cubic AlN (F-43m) | GGA-PBE | calculated electronic band gap 3.31 eV [measured: band gap 5.34 eV (zinc blende, indirect)]
ferroelectric NaNO<sub>2</sub>, [001]–[100] shear strain: +3% | GW (G0W0 from PBE) | calculated electronic band gap 6.55 eV [measured: unstrained NaNO2 (Imm2): optical gap 3.14 eV (293.15 K, optical absorption edge)]
Mg2LaTe3F (P-6m2) | PBE0@PBE | calculated electronic band gap 3.34 eV
AlGaSb<sub>2</sub> (R3m) | PBEsol+D3(BJ) | calculated electronic band gap 0.48 eV
cubic TiBaO<sub>3</sub> | HSE | calculated electronic band gap 3.18 eV [measured: band gap 3.41 eV (thermal gap from high-temperature equilibrium conductivity (above 600 C), conductivity minimum vs PO2)]
SnHfO<sub>4</sub> (Cm) | GGA-PBEsol | calculated electronic band gap 2.62 eV
LiO8 (C2/m), +1% biaxial strain in the (001) plane | LDA | calculated electronic band gap 0.00 eV
PbYPS (P4/mmm), +2.4% biaxial strain parallel to (001), zero out-of-plane strain | GGA-PBE | calculated electronic band gap 0.00 eV
SnGe (F-43m), at 1 GPa | r2SCAN+rVV10 | calculated electronic band gap 0.00 eV
Ga<sub>3</sub>InN<sub>4</sub> (Cm), +3% biaxial strain parallel to (100), zero out-of-plane strain | LDA | calculated electronic band gap 0.95 eV [measured: In0.25Ga0.75N (alloy, wurtzite, P63mc): band gap 2.71 eV (film, spectroscopic ellipsometry)]
Hf<sub>3</sub>Si<sub>3</sub>N<sub>8</sub> (C2) | HSE06@PBE | calculated electronic band gap 3.06 eV
Sc<sub>2</sub>InYO<sub>6</sub> (R32) | PBEsol0 | calculated electronic band gap 4.46 eV
Au2PtSnO4 (P-3m1) | WC | calculated electronic band gap 0.00 eV
rock-salt ScAs (Fm-3m) | SCAN | calculated electronic band gap 0.00 eV [measured: band gap 0 eV (metallic, no gap)]
TaAlPb<sub>2</sub>O<sub>6</sub> (P4/mmm) | GW (G0W0 from PBE) | calculated electronic band gap 2.81 eV
ReSSe (P-1), +2% biaxial strain in the (001) plane | GLLB-SC | calculated electronic band gap 1.31 eV [measured: unstrained ReSSe (alloy, P-1): optical gap 1.39 eV (exciton peak in optical absorption)]
SiGe (P3m1) | GW (G0W0 from PBE) (remark: doubtful: the k-points may have missed a band edge, or a crossing of bands) | calculated electronic band gap 0.78 eV [measured: Si0.5Ge0.5 (alloy, amorphous): optical gap 1.45 eV (film, hydrogenated a-Si,Ge:H, about 50 at.% Ge, glow discharge, Tauc plot)]
CaMgF4 (P4/mmm), +1% biaxial strain in the (100) plane | PBE0@PBE | calculated electronic band gap 9.04 eV
Nb2CN (Imma) | vdW-DF | calculated electronic band gap 0.00 eV
CuKH<sub>3</sub> (I4/mcm) | HSE | calculated electronic band gap 0.00 eV
SnCu (P6/mmm), ε<sub>biax</sub> = +2.4% in the (0001) plane | r2SCAN+rVV10 | calculated electronic band gap 0.00 eV
NiO (R-3m), +3% biaxial strain parallel to (0001), zero out-of-plane strain | GGA-PBEsol | calculated electronic band gap 0.71 eV [measured: unstrained NiO (R-3m): band gap 3.5 eV (4 K, optical reflectivity)]
sigma-Ni<sub>2</sub>P<sub>2</sub>O<sub>7</sub>, ε<sub>biax</sub> = +2% in the (001) plane | HSEsol (remark: not the ground state) | calculated electronic band gap 4.82 eV
ReCl<sub>6</sub> (R-3), P = 6 GPa | r²SCAN | calculated electronic band gap 0.00 eV
ZnTlY<sub>3</sub>P<sub>4</sub> (P-43m), +1.6% biaxial strain parallel to (001), zero out-of-plane strain | HSE06@PBE | calculated electronic band gap 1.56 eV
Bi2Te3, sheet | PBEsol+D3(BJ) | calculated electronic band gap 0.93 eV
wurtzite-stannite Cu<sub>2</sub>MgSiSe<sub>4</sub>, under uniaxial strain of -4.5% in the [100] direction | GGA-PBEsol | calculated electronic band gap 0.83 eV
Al2CS (P3m1), on the lattice of Ga2CS | GGA-PBE | calculated electronic band gap 1.75 eV
Ge<sub>2</sub>SnSiO<sub>8</sub> (P1), ε<sub>biax</sub> = -0.75% in the (001) plane | HSE06@PBE | calculated electronic band gap 5.16 eV
TiO<sub>2</sub> (Fd-3m) | r²SCAN | calculated electronic band gap 3.79 eV [measured: TiO2 (phase not stated): band gap 3.05 eV (at T above 800 K)]
Hf<sub>2</sub>AlLiO<sub>6</sub> (Pmm2) | PBE0@PBE | calculated electronic band gap 4.61 eV
SnAg<sub>3</sub>P<sub>7</sub> (P2<sub>1</sub>/m), ε<sub>biax</sub> = +2% in the (001) plane | r²SCAN (remark: doubtful: the k-points may have missed a band edge, or a crossing of bands) | calculated electronic band gap 0.86 eV